Simulation summary

Formula  Space group  System  Functional  Remark  Result  experiment
VF5  P1  -  r2SCAN+rVV10  -  V/N 18 Å³ per atom  VF5 (Pnma): volume 14.16 Å³/atom (diffraction)
orthorhombic Ir3Si  Cmcm  -  r²SCAN  -  calculated energy gap 0.0 eV  -
CuTe2  Pa-3  -  r2SCAN+D4  -  magnetization M 0.0 μB per atom  -
rhombohedral KSc4SbAs2Te2  R-3m  -  r²SCAN  -  γ (most stable face and termination) 0.52 J/m2; work function Φ for the most stable facet and termination 1.32 eV  -
trigonal TlAg14In7Ga6O28  P-3  -  r2SCANh  -  calculated band gap with SOC 1.47 eV; crystallographic density Dx 7.42 g/cm^3; energy relative to competing phases 42 meV/atom  -
monoclinic ZnSc4Ga2SnS12  P21  -  r²SCAN  -  magnetization M 0.0 μB per atom  -
monoclinic Li3LuO3  P21/m  -  r²SCAN  -  E_form -2.6 eV/atom  -
delafossite NdCuO2  -  -  optB86b-vdW  4f levels left out  calculated energy gap 2.4 eV  optical gap 3.14 eV (powder)
Mn3FeSb4  P-3m1  -  r²SCAN  -  V/N 21 Å³ per atom  -
Cr2O3  R-3c  -  r2SCAN+U  -  V/N 10 Å³ per atom  volume 9.65 Å³/atom (diffraction)
triclinic NiIn3V4O16  P-1  -  r2SCAN+U  the magnetic order is undecided  largest atomic magnetic moment 1.01 Bohr magnetons; lowest energy among non-FM spin configurations, referenced to FM 0.0 meV per magnetic atom  -
Sc2ZrCo3Si3  Pnma  -  r²SCAN  -  incompressibility 143 GPa  -
hexagonal Ba2AgBiTe  P63/mmc  V_Ag^0 defect, Ag-rich conditions  r2SCAN+rVV10  -  energy of formation 0.3 eV  -
Lu3Co  Pnma  -  r²SCAN  -  V/N 23 Å³ per atom  -
rhombohedral NiPd3AlSi3  R3  -  r²SCAN  -  crystallographic density Dx 7.58 g/cm^3; energy relative to competing phases 167 meV/atom; cohesive energy 4.77 eV/atom; electronic DOS g(EF) 0.34 per eV per atom  -
triclinic Pt3Sn4Se4  P1  -  r2SCAN+rVV10  -  V/N 22 Å³ per atom  -
orthorhombic CdInO(BO3)  Pnma  -  r²SCAN  -  incompressibility 135 GPa  -
rhombohedral AlSi2P  R3m  -  r2SCAN+rVV10  -  crystallographic density Dx 2.32 g/cm^3; energy relative to competing phases 81 meV/atom; cohesive energy 4.51 eV/atom  -
tetragonal Cu3Ga3Si5P8S4  I-4  -  HSE  -  V/N 19 Å³ per atom  -
tetragonal LaCuSb2  P4/nmm  (103)-oriented surface  GGA-PBEsol  -  work function φ 3.9 eV  -
orthorhombic calcium magnesium silicide (CaMgSi)  Pnma  -  GGA-PBEsol  -  magnetization M 0.0 μB per atom  -
triclinic Sr16UTa6TcO24N8  P1  -  r²SCAN  -  E_form -2.7 eV/atom  -
trigonal Ni9Pd4SiTe25  P3  (0001)-oriented surface  the study of adsorption in HSE06 (starting from r2SCAN's structures)  -  HSE06 adsorption energy of S -0.49 eV  -
hexagonal W2TeSe3  P-6m2  (11-22)-oriented surface  r2SCAN+rVV10  perhaps lowered by a distortion  surface energy σ 1.3 J/m2  -
Ni2Pd4GaSi5  Pmc21  neutral Ni vacancy, Ni-rich  r²SCAN  -  energy of formation 2.0 eV  -
trigonal Ge3TeSe2  P3m1  -  r2SCAN+D4  -  V/N 25 Å³ per atom  -
B2TeF6  C2  -  r2SCAN+rVV10  -  energy relative to competing phases 14 meV/atom  -
SrPdO3  Pbca  -  r²SCAN  -  rigidity modulus 43 GPa; Young's modulus E 110 GPa  -
marcasite-type nickel diselenide  Pnnm  -  r²SCAN  -  rigidity modulus 49 GPa; Young's modulus E 122 GPa  -
Hg3ZnTeS3  R3m  -  HSE  -  calculated energy gap 0.7 eV  -
triclinic CsLiSn2  P1  -  r2SCAN+rVV10  -  rigidity modulus 10 GPa; Young's modulus E 24 GPa  -
triclinic Te24O49  P1  -  r2SCAN+rVV10  -  crystallographic density Dx 5.75 g/cm^3; energy relative to competing phases 41 meV/atom; cohesive energy 3.80 eV/atom  -